Calculated properties

With DFT (r2SCAN), we obtain for Th2N2BrCl (space group P21/m) (2 + 2 superlattice) an E_f of -2.37 eV atom⁻¹.
With r2SCAN+rVV10, we obtain for trigonal MoVSSeTe2 (space group P3m1, no. 156) (1 + 1 superlattice) (remark: doubtful: it includes the strain energy of another functional's geometry) an E_f of -0.60 eV atom⁻¹.
With PET-OMat-S (machine-learned potential), we obtain for Fe2Co2PdPtNi2 (space group R3m) (1 + 1 superlattice) a volume of 12.5 Å³/atom.
Calculations on a sheet of MoSeTe (two layers, turned 180°, Te over a hollow) with revPBE yield a calculated Eg of 0.75 eV.
With PBE+D3(BJ), we obtain for WMoSe2S2 (space group P-6m2) (4 + 4 superlattice) a calculated Eg of 0.43 eV. Experiment gives WMoSe2S2 (alloy, P63/mmc) an optical gap of 1.74 eV (nanostructure, UV-Vis absorbance).
With DFT (PBE), we obtain for tetragonal yttrium orthoniobate (space group I-4m2, no. 119) a volume of 14.9 Å³/atom. In the lab, YNbO4 (C2/c) shows a volume of 12.22 Å³/atom (diffraction).
With PW91, we obtain for PdPtGeSi (space group Pm) (1 + 1 superlattice) an electronic DOS in a window of about ±0.4 eV centered on the Fermi energy of 0.280 states/eV per atom.
Calculations on orthorhombic Au2AgNaO2 (space group Cmme, no. 67) (1 + 1 superlattice) with DFT (PBEsol) (remark: doubtful) yield an E_f of -0.39 eV atom⁻¹.